First-principles data

With r2SCAN+rVV10, we obtain for a MgCdS<sub>2</sub>(10-11) slab [R3m, #160] (remark: may be polar) a specific surface energy of 0.67 J m⁻².
With r2SCAN+rVV10, we obtain for InGa3S5 [P21] a net magnetic moment μ of 0.00 μ_B/atom.
Calculations on WO<sub>2</sub> [P2<sub>1</sub>/m, #11] with r²SCAN yield a volume of 12.3 Å³ per atom. In experiments on WO2 (P21/c), the volume is 11.09 Å³/atom (diffraction).
Calculations on Rb<sub>12</sub>Th<sub>6</sub>P<sub>2</sub>Se<sub>17</sub> [P1, #1] with the Bethe-Salpeter equation (on r2SCAN's bands) yield an E<sub>b</sub>^BSE (lowest singlet exciton) of 0.952 eV and an energy of the lowest singlet exciton relative to the lowest triplet of 421.7 meV.
With r²SCAN, we obtain for Mn<sub>2</sub>Fe<sub>3</sub>Al<sub>3</sub> [C2/m, #12] a volume of 12.8 Å³ per atom.
Calculations on C10H2F3 [Amm2] with r²SCAN yield a smallest principal value of ħω_p of 0.55 eV, a ratio of the two largest principal plasma energies (smaller/larger) of 0.96, a solar absorptance of a flat surface of 67 %, a luminous transmittance in daylight (10 nm film) of 91 %, a −ε<sub>1</sub>/ε<sub>2</sub> at 633 nm of 0.13 and a R(633 nm) of 27 %.
Calculations on the (10-17) surface of IrBO3 [R-3c] with r²SCAN (remark: may be polar) yield a specific surface energy of 1.79 J m⁻².
Calculations on Pd<sub>5</sub>Cu<sub>2</sub>In<sub>2</sub> [Cmmm, #65] with r²SCAN yield a D<sub>calc</sub> of 10.79 g cm⁻³, a cohesive energy of the solid of 4.07 eV atom⁻¹ and a DOS at the Fermi level of 0.256 per eV per atom.